DFT results

## Al4NbTi (space group Amm2)
DFT (r2SCAN) results
DOS near EF (about ±0.2 eV): 0.386 states/eV per atom
direction-averaged Drude plasma frequency: 4.179 eV
orientationally averaged ρλ figure of merit: 16.06 10⁻¹⁶ Ω m²

## Pt3Ti5 (space group Cmmm)
optB88-vdW results
DOS near EF (about ±0.2 eV): 1.397 states/eV per atom

## SiSe2 (space group Ibam), under 6 GPa pressure
DFT-LDA results
remark: without LO-TO splitting
top zone-centre optical mode: 512 cm-1
experimental value: SiSe2 (bulk chain structure of edge-sharing tetrahedra, Ibam) at ambient pressure: highest zone-centre phonon = 515 cm⁻¹ (Raman)

## CdCu2SiSTe3 (space group Cm)
hybrid DFT (HSE06) results
theoretical direct band gap: 1.356 eV
harmonic mean of the directional hole effective masses: 0.268 m₀